First-principles data

Calculations on HfZrGe2O8 in P2 with PBE yield a ΔE$_f$ of -2.47 eV/atom.
Calculations on TiO2 in P42/nmc with PBE yield a computed smallest valence-to-conduction band gap at the same k-point of 2.575 eV. In experiments on TiO2 (anatase, I41/amd), the smallest direct gap is 3.5 eV.
Calculations on cubic Ba$_2$SbPO$_6$ in Fm$\bar{3}$m with PBE yield an average electron effective mass of 0.38 mₑ.
Calculations on A7 antimony (+1.2% strain applied along the [0001] axis) with PBEsol yield a cell volume per atom of 30.1 Å^3/atom. In the lab, unstrained Sb (R-3m) shows a volume of 30.20 Å³/atom (diffraction).
Calculations on monoclinic SnGe$_5$ in C2/m ((001) biaxial strain, ε = +0.5%) with LDA yield a cell volume per atom of 23.7 Å^3/atom.
Calculations on InGa2Al2Sb5 in Imm2 with HSE06@PBE yield a computed smallest valence-to-conduction band gap at the same k-point of 0.742 eV.
Calculations on tetragonal CeTi$_2$Sn$_2$Sb in P4mm (at the lattice parameters of CeTi$_2$Ge$_2$Sb) with PBEsol yield a magnetic moment per atom of 0.11 μB/atom.
With GFN1-xTB (tight binding), we obtain for hexagonal boron nitride ((0001) biaxial strain, ε = -2%) an E(ε) − E(0) of 26.39 meV per atom and a mean in-plane normal stress in the tension-positive convention of -24.09 GPa.
Calculations on trigonal NbS$_2$ (niobium disulfide) in P$\bar{3}$m1 with r2SCAN+rVV10 yield a cell volume per atom of 19.4 Å^3/atom.
With HSE06, we obtain for orthorhombic TiV$_3$O$_8$ in Cmmm a maximum local spin moment of 0.837 μB.
Calculations on CaAl2HfO6 in R32 (at 12 GPa) with PBEsol yield a cell volume per atom of 9.3 Å^3/atom.
With PBE+D3(BJ), we obtain for trigonal tellurium (-4.5% strain applied along the [1$\bar{1}$00] axis) (remark: without LO-TO splitting) a top zone-centre optical mode of 127 cm^-1. When unstrained Te (P3221) is measured, the highest zone-centre phonon is 141 cm⁻¹ (Raman at room temperature).
Calculations on Li2TaNbO6 in R-3 (-0.75% uniaxial strain along [1-100]) with PBE yield a cell volume per atom of 10.8 Å^3/atom.
With PBE, we obtain for TaWMo in I4mm (remark: doubtful: it includes the strain energy of another functional's geometry) a ΔE$_f$ of -0.13 eV/atom.
With MACE-MPA-0 (machine-learned potential), we obtain for rhombohedral CaZnPt$_3$O$_8$ in R3m a ΔE$_f$ of -1.21 eV/atom.
With PBEsol+D3, we obtain for willemite-II silicon nitride (remark: doubtful: it includes the strain energy of another functional's geometry) an energy difference ΔE with respect to the P31c phase of 55.23 meV per atom.